Computed values

Cs2HF(11-20) surface (R-3m, no. 166), t_film = 4.3 Å by PBEsol -> electron affinity χ 0.63 eV
tetragonal rutile stannic oxide(100) surface, t_film = 7.1 Å by HSEsol -> computed direct gap Eg,dir 3.306 eV [observed: bulk SnO2 (rutile, P42/mnm): band gap 3.8 eV (powder, UV-vis-NIR diffuse reflectance)]
w-boron nitride(11-20) surface, t_film = 5.1 Å by HSE06@PBE -> electron affinity χ 1.96 eV [observed: BN (cubic, F-43m): electron affinity -0.3 eV]
Co3B (Pnma), (100) surface, 7.6 Å film by r2SCAN -> density of states within about 0.2 eV of the Fermi energy 0.767 states/eV per atom, spin polarization around the Fermi energy -50.61 %, largest local spin magnetic moment μ_spin 1.819 μ_B
monoclinic zirconium dioxide(010) surface (P2_1/c, no. 14), t_film = 7.8 Å by PBEsol -> ionization potential (IP) 3.65 eV
tetragonal STO(100) surface, t_film = 11.0 Å by HSE06 -> electron affinity χ 3.21 eV [observed: SrTiO3 (Pm-3m): electron affinity 3.9 eV]
B1 magnesium sulphide(001) surface, t_film = 12.9 Å by BLYP -> specific surface energy 0.32 J m⁻²
Ni3Cd2Sn2 (C2/m), (001) surface, 9.8 Å film by optB88-vdW -> density of states within about 0.2 eV of the Fermi energy 0.713 states/eV per atom